## antiperovskite Sc3InN, under 1.5 GPa
HSE06 hybrid DFT results
density of states within about 0.2 eV of the Fermi level: 0.376 states/eV per atom

## tetragonal Hf-Zr-In compound HfZr2In [P4/mmm]
SCAN results
formation energy: -0.32 eV/atom

## tetragonal palladium iron chloride (PdFeCl4) [I-4], ↑↑↓↓
sX-LDA results
net magnetic moment: 0.00 μB/atom

## orthorhombic Hf-Fe-Co compound Hf4Fe3Co [Pmmm]
DFT (PBEsol) results
density of states within about 0.2 eV of the Fermi level: 0.618 states/eV per atom
spin polarisation near the Fermi level: 38.92 %
largest spin moment on one atom: 0.538 μB
magnetocrystalline anisotropy (positive for an easy axis): 0.001 meV/atom
magnetocrystalline anisotropy per volume (positive for an easy axis): 0.014 MJ/m³
orbital moment of the most magnetic element: 0.037 μB

## trigonal CoAs2O6 [P-31m]
DFT (PBEsol) results
elastic constant C44: 58.21 GPa
largest spin moment on one atom: 2.611 μB
Poisson's ratio (Hill average): 0.301
longitudinal speed of sound in a polycrystal: 6.931 km/s
transverse speed of sound in a polycrystal: 3.694 km/s
elastic Debye temperature: 573.0 K
experiment: ordered moment = 2.66 μB (for Co, low-temperature neutron powder diffraction)

## monoclinic silver zinc gallium selenide (AgZn2GaSe4) [Pm]
PET-OMat-S (machine-learned potential) results
shear modulus (Hill average): 19.64 GPa
Young's modulus (Hill average): 52.10 GPa
Poisson's ratio (Hill average): 0.327
longitudinal speed of sound in a polycrystal: 3.832 km/s
transverse speed of sound in a polycrystal: 1.944 km/s
elastic Debye temperature: 222.0 K

## tetragonal Ta-Nb-Mn-Ni compound TaNbMn2Ni4 [P4/mmm], +1% [001] uniaxial strain
r2SCAN meta-GGA results
net magnetic moment: 0.70 μB/atom

## orthorhombic carbon ditelluride (CTe2) [Pbcn]
HSE06+D3 results
calculated band gap: 1.58 eV

## hexagonal Ni-Cu-In compound NiCuIn2 [P-6m2]
HSE06 hybrid DFT results
volume: 17.2 Å³/atom

## trigonal zirconium platinum sulfide (Zr2PtS6) [P-3m1]
DFT-LDA results
hole mass (harmonic mean over directions): 1.058 m_e

## trigonal Ga4Al4Sb5As3 [P3m1], (11-20) biaxial strain, ε = -2.25%
DFT (PBEsol) results
volume: 25.8 Å³/atom

## cubic W-Pt compound WPt7 [Fm-3m]
EAM (force field) results
bulk modulus: 243 GPa

## B11 TiAu [P4/nmm], (001) biaxial strain, ε = -1%
r2SCAN meta-GGA results
volume: 16.7 Å³/atom
experiment: unstrained TiAu (Pm-3m): volume = 17.23 Å³/atom (diffraction)

## K2VFCl4 [P4/mmm]
DFT (PBEsol) results
density of states within about 0.2 eV of the Fermi level: 0.526 states/eV per atom
spin polarisation near the Fermi level: 100 %
largest spin moment on one atom: 1.771 μB

## NbV3Mo2Si2 [Pmm2], +1% uniaxial strain along [010]
DFT (PBEsol) results
density of states within about 0.2 eV of the Fermi level: 0.684 states/eV per atom
energy relative to the unstrained cell: 1.610 meV/atom
uniaxial stress, positive in tension: 3.566 GPa

## triclinic magnesium zinc sulfide (MgZnS2) [P1], Cm atomic arrangement
r2SCAN meta-GGA results
volume: 21.0 Å³/atom